First-principles data

B20 AlPt, -1.6% biaxial strain in the (111) plane by HSE -> lowest ω_opt(Γ) (< 0 if imaginary) 100.7 1/cm
hexagonal Mo3VN4 (P-6m2), +3.6% shear strain between [0001] and [1-100] by r²SCAN (remark: doubtful) -> room-temperature resistivity 31 uOhm cm
InGa3Al4As8 (R3m) by r²SCAN -> hole effective mass mh* harmonically averaged over directions 0.285 m_e
tetragonal FeSb2 (I4/mcm) by HSEsol -> lowest ω_opt(Γ) (< 0 if imaginary) 49.77 1/cm
V2CSn MAX phase by rVV10 -> calculated band gap 0.0 eV
orthorhombic In2AlAg (Amm2) by PET-OMat-S (machine-learned potential) (remark: without LO-TO splitting) -> highest Γ-point phonon frequency 245 1/cm
tetragonal ordered HgS0.5Te0.5 (P-4m2) by SOGGA11-X -> calculated band gap 1.4 eV
γ′-Co3Ti by PET-OMat-S (machine-learned potential) -> lowest ω_opt(Γ) (< 0 if imaginary) 190.6 1/cm
rhombohedral In2B5P3As4 (R3m) by LDA -> ΔEf 0.1 eV/atom
orthorhombic GaNi4Y (Cmmm) by GGA-PBEsol -> room-temperature resistivity 13 uOhm cm
tetragonal YLiOS (P4/nmm) by HSEsol -> calculated direct band gap 3.962 eV
CaWO4 (P2/c), -1.6% biaxial strain in the (100) plane by vdW-DF-cx -> V/N 12 A^3/atom [lab value: unstrained CaWO4 (I41/a): volume = 13.03 Å³/atom (diffraction)]
Ir2CoGa (P4/mmm) by PBEsol+SOC (remark: not the ground state) -> density of electronic states g(E) within roughly 0.2 eV on either side of the Fermi level 1.294 states/eV per atom, largest local magnetic moment (spin contribution) 1.096 μB, largest orbital moment magnitude on any atom 0.060 μB
orthorhombic CuZn3 (Pmmm) by r2SCAN+SOC -> V/N 13 A^3/atom
triclinic ordered Mg0.5Zn0.5SnP1.5Sb0.5 (P1) by GGA-PBEsol -> ΔEf -0.2 eV/atom
orthorhombic Sn2Ge4SiC (Fmm2), +2.4% uniaxial strain along [001] by HSE -> density of electronic states g(E) within roughly 0.2 eV on either side of the Fermi level 0.011 states/eV per atom, E_strained − E_unstrained 4.186 meV per atom, axial stress under uniaxial loading (tensile positive) 2.579 GPa